Simulation summary

## VIrP in No. 62
r2SCAN results
net moment: 0.00 μB per atom

## LuAgAs2 in No. 129
r2SCAN results
volume: 19.7 Å³ per atom

## Pd3Sn7Sb2 in P3m1, no spin
r2SCAN results
theoretical band gap: 0.00 eV

## SrNb2V2O11 in Cm
r2SCAN results
energy of formation: -2.87 eV per atom

## Rb2LiVS4 in No. 70
PBE results
energy of formation: -1.21 eV per atom

## CoPO4 in Cc
the filling of voids (a learned potential's choice of filling) results
Li atoms taken up per formula unit: 1

## BaRh5Sb3 in No. 63
r2SCAN results
energy of formation: -0.60 eV per atom

## Li3BN2 in No. 139
r2SCAN+rVV10 results
volume: 9.6 Å³ per atom
measured: Li3BN2 (P42/mnm): volume 9.45 Å³/atom (diffraction)

## MnVF6 in R-3
PBE results
volume: 14.4 Å³ per atom

## Lu4Co4Al3 in Pm
r2SCAN results
theoretical band gap: 0.00 eV

## ThPdAsN in No. 129
r2SCAN results
volume: 18.4 Å³ per atom

## MnPtZn in No. 194
r2SCAN results
net moment: 0.00 μB per atom

## Bi2CoFeO6 in No. 99
HSE06 results
volume: 13.2 Å³ per atom

## MgZrF6 in No. 132
the RPA on the volume (on PBEsol's orbitals) results
volume by the RPA: 11.10 Å³ per atom

## NaMgPtH6 in No. 216
r2SCAN results
net moment: 0.00 μB per atom

## CsRbTc2Br6 in No. 225
r2SCAN results
density: 4.45 g/cm³
energy above competing phases: 233 meV/atom
cohesive energy: 3.17 eV/atom

## BaAl2 in No. 74
r2SCAN results
volume: 27.2 Å³ per atom

## Heusler V3Al, element: N
PBE results
mean binding energy of N in the voids: 2.22 eV per atom
swelling on filling with N: 6.0 %
energy above rivals once filled with N: 126 meV per atom
size of the change of volume for each N atom added: 3.4 Å³
mean binding energy of the N that fills it: 2.22 eV

## SnS in No. 36
G0W0@r2SCAN results
least direct gap by G0W0 from r2SCAN: 1.66 eV
excess of the least direct gap over the band gap by G0W0 from r2SCAN: 0.14 eV
measured: SnS (orthorhombic puckered-layer (Pmcn), Pnma): smallest direct gap 1.28 eV (300 K, polarized reflection/transmission)

## Ca3Cu2O4Cl2 in No. 139
r2SCAN results
energy of formation: -2.23 eV per atom

## alpha-cristobalite SiO2 in P41212
PBE results
energy of formation: -2.78 eV per atom
measured: formation enthalpy -909.5 kJ/mol (α-cristobalite, 298 K)

## Li2ICl in No. 115
HSE06 results
theoretical least direct gap: 5.15 eV

## Li2Ga5 in No. 123
r2SCAN results
theoretical band gap: 0.00 eV

## MnCrO2(OH)2 in P21/c
r2SCAN+U results
net moment: 0.88 μB per atom